DFT results

DFT-HSE06 run on Al₂B₂N₅Sc in Imm2 (remark: without LO-TO splitting) finished: maximum zone-center phonon frequency (no LO-TO splitting) = 964 cm^-1
DFT-PBEsol run on C₃GeSi₄ in Pmm2, biaxial ε∥ = +2%, (001) plane (remark: doubtful) finished: ΔE vs. the undeformed cell = 8.995 meV per atom
BEEF-vdW run on ordered HgSe₀.₈Te₀.₂ in R3m finished: enthalpy of formation = -0.07 eV/atom
DFT-HSE06 run on ZrMoSi₆ (zirconium molybdenum silicide) in P4/mmm finished: cell volume per atom = 14.6 Å³ per atom
rev-vdW-DF2 run on RaIn₂Br₆ (radium indium bromide) in R3 finished: CBM effective mass = 1.00 m₀
DFT (LDA) run on C54 TiGe2 in Fddd, +0.5% biaxial strain in the (001) plane finished: mean density of states in a window of roughly ±0.2 eV centred on EF = 0.342 states/eV per atom, ΔE vs. the undeformed cell = 0.503 meV per atom, avg. in-plane stress (+ = tension) = 1.229 GPa
SCAN run on C3Si5 in R3m (remark: doubtful: it includes the strain energy of another functional's geometry) finished: enthalpy of formation = 0.03 eV/atom
DFT-PBEsol run on Ag₄GeSiTe₆ in Cm finished: lowest q = 0 optical phonon frequency ν_opt (minus sign if imaginary) = 25.16 cm^-1
BEEF-vdW run on NaAgTe in P4/nmm finished: orientationally averaged effective hole mass (harmonic average) = 0.201 m₀
rVV10 run on MoSeTe in Pm finished: calculated band gap = 0.78 eV
HSE06+D3 run on Sn3S2Se4 in P-3m1, +4.5% biaxial strain in the (0001) plane, other dimensions held finished: calculated band gap = 1.50 eV
DFT-PBEsol run on AsFe₄P₃Te₄ in P1 finished: Voigt–Reuss–Hill shear modulus = 110.7 GPa, E_VRH = 262.6 GPa, maximum zone-centre vibrational frequency of the computational cell = 429.8 cm^-1, enthalpy of mixing ΔH_mix from the P21/c end members FePTe and FeAsTe = 5.714 meV per atom, Voigt-Reuss-Hill Poisson ratio ν_VRH = 0.187, polycrystalline longitudinal sound velocity = 6.146 km/s
DFT-PBEsol run on wurtzite CdSe in P63mc finished: mean phonon thermal conductivity κph at a temperature of 300 K = 7.863 W/mK, κ_lat ⊥ c at 300 K = 7.634 W/mK, lattice contribution to the c-axis thermal conductivity at 300 K = 8.321 W/mK, average lattice thermal conductivity of the isotopically pure crystal at 300 K = 8.075 W/mK; vs experiment: thermal conductivity 9 W/(m K) (295 K), thermal conductivity 6.2 W/(m K) (hexagonal, point group 6mm, single crystal, in the basal plane, 293 K), thermal conductivity 6.9 W/(m K) (hexagonal, single crystal, along c, undoped)
PET-OMat-S+D3(BJ) (machine-learned potential) run on BiSbSe₃ in Pmn2₁ finished: compression modulus = 33 GPa
SevenNet-0 (machine-learned potential) run on BeAg₂TiSe₄ (beryllium silver titanium selenide) in I4̄, at 2 GPa finished: cell volume per atom = 23.2 Å³ per atom
r²SCAN+D3(BJ)-ATM run on K₂NaTa₃O₉ (potassium sodium tantalum oxide) in P3̄m1 finished: CBM effective mass = 0.42 m₀
DFT (LDA) run on VO₃ (vanadium oxide) in P6₃22 (remark: doubtful: the run may have ended in a false, metastable or unconverged electronic or spin state) finished: mean density of states in a window of roughly ±0.2 eV centred on EF = 0.807 states/eV per atom, maximum spin magnetic moment on a single atom = 0.000 Bohr magnetons
DFT-PBEsol run on intermetallic La₄Mg₃Ga in R3̄m, +3% strain along [11̄00], no Poisson relaxation finished: lowest q = 0 optical phonon frequency ν_opt (minus sign if imaginary) = 60.24 cm^-1
DFT-r2SCAN run on F₈KRbSb₂ in C2 finished: enthalpy of formation = -2.71 eV/atom
SevenNet-0 (machine-learned potential) run on Mg₂CdZnO₄ (magnesium cadmium zinc oxide) in P4̄m2 finished: enthalpy of formation = -1.94 eV/atom
DFT-HSE06 run on silver(II) sulfate in P1̄, biaxial ε∥ = -1.5%, (010) plane (remark: doubtful) finished: calculated band gap = 1.16 eV
DFT-HSE06 run on K₂LuAlO₄ (potassium lutetium aluminum oxide) in P2/m finished: calculated minimum vertical band gap = 4.929 eV
SevenNet-0 (machine-learned potential) run on Hf₂Ta₂C₃ (hafnium tantalum carbide) in I4/mmm finished: cell volume per atom = 13.3 Å³ per atom
DFT-HSE06 run on zirconium monogermanide in Cmcm, biaxial ε∥ = +1.5%, (001) plane (remark: without LO-TO splitting) finished: maximum zone-center phonon frequency (no LO-TO splitting) = 252 cm^-1
rVV10 run on 1T-TaS2 in P-3m1 (remark: without LO-TO splitting) finished: maximum zone-center phonon frequency (no LO-TO splitting) = 360 cm^-1; vs experiment: TaS2 (2H, P63/mmc): highest zone-centre phonon 400 cm⁻¹ (Raman spectroscopy)
DFT-HSE06 run on Ge₃Hf₃N₈ in R3̄m finished: calculated band gap = 2.49 eV
DFT-PBEsol run on BGaP₂ in Cm finished: orientationally averaged effective hole mass (harmonic average) = 0.331 m₀, Voigt–Reuss–Hill shear modulus = 86.13 GPa, E_VRH = 208.1 GPa, maximum zone-centre vibrational frequency of the computational cell = 738.4 cm^-1, enthalpy of mixing ΔH_mix from the P63mc end members GaP and BP = 122.2 meV per atom, Voigt-Reuss-Hill Poisson ratio ν_VRH = 0.208
WC run on intermetallic Pt₅Au in P6̄2m finished: calculated band gap = 0.00 eV
r²SCAN0 run on CaMgTe₂ (calcium magnesium telluride) in R3̄m finished: calculated minimum vertical band gap = 4.284 eV
DFT (LDA) run on zinc silicate in I4̄2m finished: cell volume per atom = 11.6 Å³ per atom; vs experiment: Zn2SiO4 (R-3): volume 12.52 Å³/atom (diffraction)
DFT-r2SCAN run on OSSb in I4/mmm, -1% uniaxial deformation along [110] finished: cell volume per atom = 17.4 Å³ per atom
r²SCAN+D3(BJ)+SOC run on intermetallic LiYSn₂ in I4/mmm finished: cell volume per atom = 23.5 Å³ per atom